Crystal & Space group & Theory & E$_{f}$ [eV/atom] & experiment \\
\hline
SrNi5P3 & Cmcm & DFT (r2SCAN) & -0.8 & - \\
K$_{3}$Mg$_{4}$H$_{12}$ & Im$\bar{3}$m, no. 229 & DFT (r2SCAN) & -0.2 & - \\
Sr$_{2}$Cu$_{3}$Ga & P6/mmm, no. 191 & DFT (r2SCAN) & -0.1 & - \\
La2YCl9 & P63 & DFT (r2SCAN) & -2.7 & - \\
Y$_{5}$Rh$_{3}$ & P6$_{3}$/mcm, no. 193 & DFT-PBE & -0.7 & - \\
Y$_{2}$CrO$_{6}$ & Ccce, no. 68 & DFT (r2SCAN) & -3.0 & - \\
Sb$_{2}$O$_{2}$(SO$_{4}$) & P2$_{1}$2$_{1}$2, no. 18 & DFT-PBE & -1.3 & - \\
EuPdSn2 & Cmcm & DFT (r2SCAN) & -0.7 & - \\
Rb$_{2}$Mn(SO$_{4}$)F$_{3}$ & P2$_{1}$/c, no. 14 & r2SCAN+U+rVV10 & -2.4 & - \\
SrLaCuCrO$_{5}$ & C2/m, no. 12 & DFT (r2SCAN) & -2.6 & - \\
LaTiGe & I4/mmm, no. 139 & DFT-PBE & -0.6 & - \\
TaNbReB & Amm2, no. 38 & DFT-PBE & -0.6 & - \\
CsFeO$_{2}$ & Ima2, no. 46 & r2SCAN+U & -1.8 & - \\
FeB-type YPt & - & DFT-PBEsol & -1.2 & formation enthalpy = -208 kJ/mol (powder, direct synthesis calorimetry at 1473 K) \\
RbInO & C2/m, no. 12 & vdW-DF3-opt2 & -1.2 & - \\
LuBiO$_{2}$Se & Cmcm, no. 63 & r2SCAN+rVV10 & -2.2 & - \\
Mn$_{4}$Co$_{3}$GaC & P4/nmm, no. 129 & DFT (r2SCAN) & -0.1 & - \\
barium calcium tungstate & I4/m, no. 87 & DFT (r2SCAN) & -3.1 & - \\
MgFeVO5 & C2/c & DFT (r2SCAN) & -2.4 & - \\
CrTiO3 & C2 & r2SCAN+U & -2.7 & - \\
NbS$_{2}$Br$_{2}$ & P$\bar{1}$, no. 2 & r2SCAN+D4 & -1.0 & - \\
Rb$_{2}$PdS$_{6}$ & P4$_{2}$/m, no. 84 & r2SCAN+rVV10 & -0.6 & - \\
LaCo$_{4}$Tl$_{4}$ & I4/m, no. 87 & DFT-PBEsol & 0.2 & - \\
Hf$_{2}$BCl$_{2}$ & P$\bar{3}$m1, no. 164 & HSE06+D3 & -1.5 & - \\